Task: estimate the r2SCAN result for iron palladium phosphide (FePdP) [P-62m].
Answer: cell volume per atom 13 Å^3/atom

Q: What does r2SCAN give for a (10-11)-oriented surface of Zn8MgCa5O2N8 [P6_3mc] (remark: may be polar)?
A: The γ_surf is 1.7 J m⁻².

Q: What does HSE06 give for Te2Se [P2_1/c]?
A: The theoretical Eg (direct) is 1.36 eV.

Task: estimate the r2SCAN+rVV10 result for γ-NaAsSe2 [Pc].
Answer: mass per unit volume 4.16 g/cm^3, ΔE vs. competing phases -32 meV/atom and E_coh per atom 3.04 eV atom⁻¹

Task: estimate the PBEsol result for a (10-17)-oriented surface of MgLa2Si2S2 [R-3m].
Answer: WF 3.1 eV

Q: What does r2SCAN give for wurtzite silver bromide (remark: without LO-TO splitting)?
A: The highest-frequency Γ mode without LO–TO splitting is 138 cm⁻¹.
Experiment gives AgBr (Fm-3m) a highest zone-centre phonon of 79 cm⁻¹ (290 K, far-infrared reflection).

Task: estimate the HSE06, on the structure from r2SCAN+U result for bismuth vanadium oxide (BiVO3) [P2_1/c].
Answer: high-frequency relative permittivity 6.48

Task: estimate the r2SCAN result for K3Nb3O12B2 [P31m].
Answer: magnetic moment 0.0 Bohr magnetons per atom

Q: What does r2SCAN give for tungsten rhenium carbide (W4Re2C5) [P6_3/mmc] (NM calculation)?
A: The theoretical energy band gap is 0.0 eV.

Q: What does r2SCAN give for the (11-20) surface of Pt2SnBi [P-6m2]?
A: The γ_surf is 0.9 J m⁻².

Task: estimate the r2SCAN result for TiV4C5 [R-3m].
Answer: compression modulus 310 GPa

Q: What does r2SCAN give for a (105)-oriented surface of calcium nickel silicide (CaNi2Si2) [I4/mmm] (NM calculation)?
A: The WF is 3.6 eV.

Task: estimate the r2SCAN result for a (041)-oriented surface of Hf2TaAl intermetallic [Cmcm].
Answer: γ_surf 2.2 J m⁻²

Q: What does HSE06 give for beryllium silicate [R-3] (temperature: 300)?
A: The phonon thermal conductivity in the direction of highest conductivity at room temperature from HSE06 Boltzmann transport calculations is 81.44 W m⁻¹ K⁻¹, the isotopically pure mean κL at room temperature (HSE06, BTE) is 61.76 W m⁻¹ K⁻¹, the four-phonon scattering fraction for heat-carrying phonons at room temperature (BTE, HSE06) is 2.6 %, the MFP below which phonons contribute 50% of κ_lat at room temperature (HSE06, BTE) is 166.8 nm, the κ_lat (a axis, 300 K, HSE06 BTE) is 51.14 W m⁻¹ K⁻¹ and the κ_lat along the b axis at room temperature from the phonon Boltzmann equation in HSE06 is 51.14 W m⁻¹ K⁻¹.

Task: estimate the r2SCAN result for a (211)-oriented surface of thulium iron silicide (TmFe4Si2) [Pnnm].
Answer: γ_surf 2.0 J m⁻²

Task: estimate the r2SCAN result for calcium silver cadmium oxide (CaAgCdO3) [P-1].
Answer: formation energy per atom -1.5 eV atom⁻¹

Q: What does r2SCAN give for Ca3As2O6 [P-1]?
A: The mass per unit volume is 3.60 g/cm^3, the ΔE vs. competing phases is -18 meV/atom and the E_coh per atom is 5.11 eV atom⁻¹.

Task: estimate the r2SCAN+rVV10 result for thallium niobium selenide (TlNbSe3) [P2_12_12_1].
Answer: mass per unit volume 6.93 g/cm^3 and E_coh per atom 4.21 eV atom⁻¹

Task: estimate the r2SCAN result for the (01-18) surface of ZnInPTe [R3m].
Answer: γ_surf 0.5 J m⁻²

Task: estimate the r2SCAN result for yttrium iron rhodium arsenide (YFe3RhAs12) [P2_1/m].
Answer: compression modulus 129 GPa

Task: estimate the r2SCAN+rVV10 result for gallium germanide (Ga4Ge) [R-3m] (NM calculation).
Answer: cell volume per atom 18 Å^3/atom

Q: What does r2SCAN+rVV10 give for arsenic trisulfide [C2]?
A: The compression modulus is 20 GPa.
Experiment gives As2S3 (amorphous) a bulk modulus of 13 GPa.

Q: What does r2SCAN+rVV10 give for thallium yttrium sulfide (TlYS2) [R-3m]?
A: The mass per unit volume is 5.75 g/cm^3, the ΔE vs. competing phases is -40 meV/atom and the E_coh per atom is 4.94 eV atom⁻¹.

Q: What does Boltzmann equation in PET-OMat, on a structure that the potential relaxed and DFT didn't give for K4NaCaNi6O12 [P1] (temperature: 300) (remark: without scattering by spins)?
A: The average lattice thermal conductivity at room temperature from the Boltzmann transport equation with a machine-learned potential is 2.18 W m⁻¹ K⁻¹, the BTE-calculated κ_latt in the direction of easiest heat flow at room temperature (ML interatomic potential) is 4.16 W m⁻¹ K⁻¹, the Boltzmann-transport lattice thermal conductivity κl along the poorest-conducting direction at room temperature from a machine-learned force field is 0.94 W m⁻¹ K⁻¹, the κph anisotropy ratio (max/min, 300 K, MLFF + BTE) is 4.44, the average isotopically pure lattice thermal conductivity at room temperature (BTE, machine-learning potential) is 2.19 W m⁻¹ K⁻¹ and the phonon thermal conductivity along a at room temperature from the BTE with MLIP force constants is 1.39 W m⁻¹ K⁻¹.